Computed values

crystal, symmetry, experiment, theory, result
Ca₂RbBr₅, Immm, -, r²SCAN+rVV10, volume 31.2 Å^3/atom
Ga₆Ni₂Co, P3̄m1, -, DFT-r2SCAN, magnetization M 0.00 μ_B/atom
BiAg₅Mg₆, Immm, -, DFT-r2SCAN, density of states at the Fermi level with spin-orbit coupling 0.29 per eV per atom
ScYTe₂, P3̄m1, -, r²SCAN+rVV10, unscreened Drude plasma frequency ħω_p 3.23 eV; minimum Drude plasma frequency over polarization directions 2.90 eV; lowest bulk plasmon energy 16.54 eV; LSPR quality factor −ε′/ε″ (λ = 633 nm) 0.15; solar-weighted absorptance of an optically thick sample 58 %; daylight transmittance of a 10 nm film 64 %
CaMnCuC, P4/nmm, -, DFT-r2SCAN, resistivity–mean free path product along the worst axis 41.8 ×10⁻¹⁶ Ω m²; spin polarization of the current 6 %
LaCeAl2O6, R32, -, r²SCAN+U, nearest-neighbour Al–O distance 1.90 Å; nearest-neighbour Ce–O distance 2.49 Å; nearest-neighbour La–O distance 2.51 Å
CsRb2KI4, P2/m, -, r²SCAN+rVV10, magnitude of CQ(K) 0.304 MHz; highest nuclear quadrupole resonance frequency of potassium 0.155 MHz
SnZr₃O₄F₆, Fm3̄m, -, DFT-r2SCAN, EFG asymmetry (O) 0.00; magnitude of CQ(O) 1.06 MHz; highest nuclear quadrupole resonance frequency of oxygen 0.318 MHz; principal EFG component Vzz at the F site 8.39 ×10²¹ V/m²; EFG asymmetry (F) 0.09
nickel(II) phosphate, P1̄, Ni3(PO4)2 (P21/c): Néel temperature = 17.1 K (roughly), r²SCAN+U, Néel temperature TN 21 K; T_ord (mean field) 31 K; θCW -23 K; total magnon bandwidth W_mag 10 meV; highest magnon speed 3.1 km/s; slowest magnon speed 1.4 km/s
YSrON, Pbcm, -, DFT-HSE06, theoretical Eg (direct) 2.29 eV; theoretical band gap with SOC 2.29 eV
ordered AuSn₀.₅Ge₀.₅, R3̄m, -, DFT-r2SCAN, dip position in the reflection spectrum 600 nm; reflectivity at the dip wavelength 79 %
CrSbTe4, C2/m, -, r²SCAN+rVV10, "tellurium 5s band centre (filled states only, Fermi level at zero) -11.02 eV; number of electrons in occupied 5p states per Te atom 4.2; tellurium 5p band centre (filled states only, Fermi level at zero) -2.61 eV"
In₂Pd₄Ba₃, C2/m, -, DFT-r2SCAN, unscreened Drude plasma frequency ħω_p 3.23 eV; minimum Drude plasma frequency over polarization directions 1.98 eV; lowest bulk plasmon energy 8.75 eV; LSPR quality factor −ε′/ε″ (λ = 633 nm) 0.34; solar-weighted absorptance of an optically thick sample 43 %; daylight transmittance of a 10 nm film 43 %
Pb2O(SeO4), C2/m, -, DFT-r2SCAN, density of states effective mass for electrons 0.93 m0; effective density of states for electrons at T = 300 K 2.2e+19 per cm³; splitting between the lowest and second-lowest conduction bands 0.32 eV; mh* 2.0 m0; valence band DOS mass 3.3 m0; hole effective density of states (Nv) at 300 K 1.5e+20 per cm³
Ga₉Ni₂Ba, P6/mmm, -, DFT-r2SCAN, R(450 nm) 68 %; R(550 nm) 69 %; R(633 nm) 67 %; R(650 nm) 68 %
BaSe₂S, P4̄2₁m, -, DFT-HSE06, theoretical Eg (direct) 2.02 eV; theoretical band gap with SOC 1.86 eV
In₃AgCa₂, Pmm2, -, DFT-r2SCAN, calcium 3d density of states at the Fermi energy per eV per calcium atom 0.34; silver 4d density of states at the Fermi energy per eV per silver atom 0.039; indium 5s density of states at the Fermi energy per eV per indium atom 0.027; indium 5p density of states at the Fermi energy per eV per indium atom 0.40
RuSm₃O₇, Amm2, -, DFT-r2SCAN, shear modulus 69.3 GPa; tensile modulus 176 GPa; Poisson's ratio ν 0.27; crystal density 7.43 g/cm^3; bulk modulus −V(∂P/∂V) 109 GPa; universal anisotropy factor AU 1.1
Pb₄SeCl₆, Cm, -, r²SCAN+rVV10, mean energy of the filled chlorine 3p states measured from the valence band edge -2.64 eV
KBaUS4, I4mm, -, r²SCAN+rVV10, magnetization M 0.00 μ_B/atom
Ga₃MgBa, Cmcm, -, DFT-r2SCAN, "number of electrons in occupied 5p states per Ba atom 5.9; barium 5p band centre (filled states only, Fermi level at zero) -13.40 eV; number of electrons in occupied 4s states per Ga atom 1.2; gallium 4s band centre (filled states only, Fermi level at zero) -6.22 eV; number of electrons in occupied 4p states per Ga atom 2.7; gallium 4p band centre (filled states only, Fermi level at zero) -2.17 eV"
Ba2Cu2Se2S, C2/m, -, r²SCAN+rVV10, convex hull distance ΔE_hull 59 meV atom⁻¹; crystal binding energy relative to isolated atoms 4.45 eV per atom; crystal density 5.85 g/cm^3
Cu2Au4Ga, I4/mmm, -, DFT-r2SCAN, magnitude of CQ(Ga) 5.70 MHz; highest nuclear quadrupole resonance frequency of gallium 2.85 MHz
Hg₃AsO₄Br, P2₁3, -, DFT-r2SCAN, nearest-neighbour As–O distance 1.68 Å; nearest-neighbour Hg–O distance 2.24 Å; nearest-neighbour Hg–Br distance 2.97 Å